Calculated properties

Q: What does revPBE+D3(BJ) give for Cu2InGaO4 in P2/m (-3% uniaxial strain along [100])?
A: The computed smallest direct gap is 0.285 eV.

Q: What does AM05 give for KLaC₂O₆ in #8 (+1.5% equibiaxial strain in (001))?
A: The energy relative to the unstrained cell is 1.613 meV/atom and the mean in-plane stress, positive in tension is 1.211 GPa.

Task: estimate the r2SCAN result for WTiC in #33.
Answer: density 10.77 g/cm³, mean distance to the nearest neighbour 2.104 Å, lattice constant a 5.242 Å, lattice constant b 6.036 Å, lattice constant c 4.751 Å and mean distance from the Ti site to its 3 nearest neighbours 2.122 Å

Task: estimate the PET-MAD-S 1.6 (machine-learned potential) result for TiNb₂MoN₄ in #156.
Answer: energy of formation -1.20 eV/atom

Task: estimate the PET-OMAD-S (machine-learned potential) result for Cd₃PbS₄ in #221.
Answer: volume 21.2 Å³/atom

Task: estimate the PBE result for AlGe2TaO6 in Fm-3m.
Answer: hole mass (harmonic mean over directions) 0.416 m_e

Task: estimate the r2SCAN+D3(BJ) result for ZrSnSSe₃ in #156 ((0001)-plane biaxial strain: +2.4%, cell clamped out of plane).
Answer: mean distance to the nearest neighbour 2.681 Å, shortest distance from Se to its first shell of neighbours 2.725 Å and longest distance from Se to its first shell of neighbours 2.725 Å

Q: What does PBEsol give for ZrTe (zirconium monotelluride) in #216?
A: The computed band gap is 0.00 eV.

Q: What does vdW-DF-cx give for CuFe₂Co₂Ni₇ in #115?
A: The net moment is 1.02 μB/atom.

Task: estimate the PBEsol result for PdAs₂ (palladium diarsenide) in #205.
Answer: density of states within about 0.4 eV of the Fermi level 0.282 states/eV per atom

Task: estimate the PBE result for Ga₂AlInO₆ in #146 (remark: doubtful).
Answer: hole mass (harmonic mean over directions) 1.552 m_e

Task: estimate the PET-MAD-S 1.6 (machine-learned potential) result for ordered Cd₀.₅Hg₀.₅Te in #156.
Answer: shear modulus (Hill average) 13.82 GPa, Young's modulus (Hill average) 37.08 GPa, elastic constant C11 58.86 GPa, elastic constant C12 32.15 GPa, elastic constant C13 24.55 GPa and elastic constant C33 69.61 GPa

Q: What does PBE give for a nanosheet of HfSnSe₄ (+1% uniaxial strain along the shortest lattice vector)?
A: The lattice constant a is 3.790 Å, the lattice constant b is 6.751 Å, the mean distance to the nearest neighbour is 2.707 Å, the height between the outermost atoms is 3.180 Å, the shortest distance from Se to its first shell of neighbours is 2.693 Å and the longest distance from Se to its first shell of neighbours is 2.805 Å.

Q: What does PBE give for Ta₃VO₁₀ in #6 (-3% axial strain in the [010] direction)?
A: The computed band gap is 1.55 eV.

Q: What does PET-OMat-S (machine-learned potential) give for CaZnSeTe in #160?
A: The energy of formation is -0.98 eV/atom.

Q: What does MACE-MPA-0 (machine-learned potential) give for GeSiN₂O in #8 (+1% axial strain in the [010] direction)?
A: The volume is 13.2 Å³/atom.

Q: What does PBE give for CuAu-ordered In₀.₅Ga₀.₅P in #115 (-1% equibiaxial strain in (001))?
A: The computed band gap is 0.80 eV.
In the lab, unstrained In0.5Ga0.5P (alloy, F-43m) shows a band gap of 1.9 eV (295 K).

Task: estimate the PBEsol0 result for Sb₂S₃ (antimony sulfide) in #166.
Answer: computed band gap 1.11 eV
Experimentally, Sb2S3 (Pnma) has a band gap of 1.7 eV (0 K).

Q: What does revTPSS give for MgGa₅ in #187?
A: The density of states within about 0.2 eV of the Fermi level is 0.396 states/eV per atom.

Q: What does PBE give for Ta₂CAl in #166 (remark: doubtful: it includes the strain energy of another functional's geometry)?
A: The energy of formation is -0.44 eV/atom.

Task: estimate the PBEsol result for LiAuAsCl in Pmmn.
Answer: energy of formation -0.71 eV/atom

Task: estimate the SevenNet-0 (machine-learned potential) result for AlTaO₄ (aluminum tantalate) in #13.
Answer: energy relative to the Pnc2 structure -32.85 meV/atom

Task: estimate the PBEsol result for Sc₃Si₂N₃O₄ in #119 (under 7.5 GPa pressure).
Answer: volume 9.1 Å³/atom

Task: estimate the optB88-vdW result for Ge4S5TeSe2 in Cm.
Answer: density of states within about 0.4 eV of the Fermi level 0.349 states/eV per atom

Task: estimate the PET-OMat-S (machine-learned potential) result for TiHfRu₂N₂ in #99 (remark: without LO-TO splitting).
Answer: top optical phonon 541 cm-1

Q: What does PBEsol give for ordered Sn₀.₁Ge₀.₉ in #44?
A: The lattice constant a is 4.081 Å, the lattice constant b is 20.41 Å, the lattice constant c is 5.770 Å, the density is 5.338 g/cm³, the mean distance to the nearest neighbour is 2.477 Å and the shortest distance from Ge to its first shell of neighbours is 2.462 Å.

Q: What does LDA give for Ru₃Al in #225 (under 12 GPa pressure)?
A: The density of states within about 0.2 eV of the Fermi level is 1.210 states/eV per atom, the mean Fermi velocity is 1.880 10⁵ m/s and the largest spin moment on one atom is 0.000 μB.

Task: estimate the r2SCAN result for Ba2ZrPbO6 in P4/mmm (remark: doubtful).
Answer: hole mass (harmonic mean over directions) 1.588 m_e

Q: What does PBEsol give for PtAgCu₄ in #6?
A: The volume is 12.9 Å³/atom.

Task: estimate the revPBE result for AuInGa₄Se₈ in #216 (remark: doubtful: it includes the strain energy of another functional's geometry).
Answer: energy of formation -0.35 eV/atom

Task: estimate the r2SCAN+rVV10 result for HfC in P3m1.
Answer: density of states within about 0.2 eV of the Fermi level 0.337 states/eV per atom

Task: estimate the PBE result for Fe₃Co₂Pt in #164.
Answer: energy of formation -0.04 eV/atom